At the DFT-PBE level, FePd₆Ag (P4/mmm) shows a volume of 15.3 Å³ per atom.
According to DFT (LDA), HgAg₃ (Pm3̄m) has a lowest optical phonon at the zone centre (negative if imaginary) of 92.14 cm⁻¹.
At the HSE03 level, RbMg₄ScAs₄ (P2/m) (+1% (001) biaxial strain) shows a theoretical smallest direct gap of 1.043 eV.
At the DFT-PBE level, PbGe2SiO8 (Pmmm) (on the lattice of SnGe2SiO8) shows a mean distance to the nearest neighbour of 1.868 Å and a mean distance from the Pb site to its 6 nearest neighbours of 2.052 Å.
According to DFT-PBEsol, CuCrOS (Pm) has a formation energy of -0.83 eV per atom.
According to AM05, Li₃N (P6/mmm) (ε_biax = +1% in the (0001) plane, all other strains zero) has a mean electron effective mass of 0.28 electron masses.
According to SevenNet-0 (machine-learned potential), Cu2GaAlO4 (P-3m1) has a volume of 10.8 Å³ per atom.
At the GFN1-xTB (tight binding) level, LiCdC₁₂ (P6/mmm) shows a lowest optical phonon at the zone centre (negative if imaginary) of 18.34 cm⁻¹.
According to GFN1-xTB (tight binding), ordered AlAs₀.₅P₀.₅ (R3m) (+1.5% (112̄0) biaxial strain) has an energy relative to the unstrained cell of 3.957 meV/atom and a mean in-plane stress, positive in tension of 1.934 GPa.
At the SevenNet-l3i5 (machine-learned potential) level, CrVO₄ (Cmmm) (under uniaxial strain of -1% in the [001] direction) shows a volume of 10.2 Å³ per atom. Measurements on unstrained CrVO4 (Cmcm) find a volume of 11.38 Å³/atom (diffraction).
At the r2SCAN+D4 level, In₂BSb₃ (Imm2) (under uniaxial strain of +2.4% in the [001] direction) shows a density of states within about 0.2 eV of the Fermi level of 0.047 states/eV per atom.
According to PET-MAD-S 1.6 (machine-learned potential), AuCuSn₂ (P3̄m1) has a bulk modulus of 82 GPa.
According to DFT (LDA), YSc2Ga2N5 (R3m) has a mean electron effective mass of 0.41 electron masses.
At the SevenNet-0 (machine-learned potential) level, SrRuO3 (I4/mcm) (-1.2% uniaxial strain along [100]) shows a volume of 12.5 Å³ per atom. As measured, unstrained SrRuO3 (Pnma) has a volume of 12.08 Å³/atom (diffraction).
According to PET-MAD-S 1.6 (machine-learned potential), ordered In₀.₁₂₅Ga₀.₃₇₅Al₀.₅N (Pm) has a volume of 11.4 Å³ per atom.
At the HSEsol level, Sr2ZrSnO6 (Fm-3m) shows a theoretical band gap of 5.81 eV.